MgZnTe2 [P3m1], neutral Zn monovacancy (site 2 of 2), 32-site supercell, all Δμ = 0 relative to the elemental phases
functional: MACE-MPA-0 (machine-learned potential)
defect formation energy: 1.89 eV

HfTiMo2O8 [P2]
functional: PBE
theoretical E_gap: 0.00 eV

α-PbO [P4/nmm], 2D form, thickness of 3 layers
functional: HSE06@PBE
electron affinity: 2.40 eV

Mg3CuCl8 [P2/m], 2D form, thickness of 2 layers
functional: PBE+D3(BJ)
D(E) averaged from about 0.2 eV below to about 0.2 eV above E_F: 0.421 states/eV per atom
spin polarisation near the Fermi level: -99.70 %
maximum local spin moment: 0.528 μ_B

FeTeS(001) [P21/c], 8.9 Å slab
functional: LDA
remark: doubtful
D(E) averaged from about 0.2 eV below to about 0.2 eV above E_F: 0.728 states/eV per atom

MoWSe4, Cr substituting for W in a sheet, doped with 25% chromium
functional: PBEsol
remark: doubtful
IP: 5.26 eV

WMoS2Se2 [Pm], neutral S-on-Se antisite (site 4 of 4), 24 atoms per supercell
functional: r2SCAN+D3(BJ)
mean radial displacement of the defect's first coordination shell (positive outward): -0.020 Å
largest atomic shift in the host crystal: 0.025 Å

ZrTa2 [I4/mmm]
functional: EAM (force field)
cell volume per atom: 19.4 Å3/atom

Zr3C [P6322]
functional: PBEsol
cell volume per atom: 18.5 Å3/atom

chalcopyrite CuAlSe2 [I-42d], (110) surface, 4.0 Å film
functional: PBE
IP: 5.83 eV

PtNi2 [Immm], (100) surface, 4.0 Å film
functional: PBE
spin polarisation near the Fermi level: -75.56 %
maximum local spin moment: 0.847 μ_B

Rb2SnF6(10-10) [P-3m1], 16.1 Å slab
functional: PBE
surface formation energy: 0.16 J m-2

HfTaCr4N6 [P3m1], Ru substituting for Cr (site 2 of 4), doped with 25% ruthenium
functional: LDA
remark: not the ground state
D(E) averaged from about 0.4 eV below to about 0.4 eV above E_F: 0.793 states/eV per atom
spin polarisation near the Fermi level: 9.37 %
M_tot per cell: 1.639 μ_B
maximum local spin moment: 1.688 μ_B

CrSi [P213]
functional: PET-OMat-S (machine-learned potential)
cell volume per atom: 12.1 Å3/atom
observed: volume = 12.33 Å³/atom (diffraction)

Ni2Cu5 [R-3m]
functional: PBE
ΔE_f: 0.01 eV atom⁻¹

La2Au6SnSiAl2 [C2/m]
functional: PBEsol
remark: doubtful: it includes the strain energy of another functional's geometry
mixing enthalpy with respect to P2/m LaAu3SiAl and P2/m LaAu3SnAl: 14.44 meV atom⁻¹

CdO [P42/mnm], N substituting for O, 1/16 substitution
functional: PBE
remark: doubtful
substitution energy: 4.53 eV

D03 Fe3Ga(110), 8.0 Å slab
functional: PBEsol
surface formation energy: 2.22 J m-2

L10 FeNi [P4/mmm], (110) surface, 8.7 Å film
functional: r2SCAN+rVV10
E_vac − E_F: 4.71 eV

PbSnO2 [P4mm], 2D form, thickness of 3 layers
functional: rev-vdW-DF2
energy of cleavage: 0.66 J m-2

SnGeS2Se2 [Cm]
functional: HSE06@PBE
theoretical E_gap: 0.72 eV

K2S(111) [Fm-3m], 4.3 Å slab
functional: r2SCAN
theoretical E_g (direct): 2.505 eV

chalcopyrite ZnSnP2 [I-42d], (110) surface, 3.9 Å film
functional: LDA
theoretical E_g (direct): 1.429 eV
observed: bulk ZnSnP2 (chalcopyrite, I-42d): band gap = 1.66 eV (at Γ)

NbWS3Se [P3m1], neutral S monovacancy (site 3 of 3), 24-site supercell, all Δμ = 0 relative to the elemental phases
functional: PBE+D3(BJ)
defect formation energy: 2.88 eV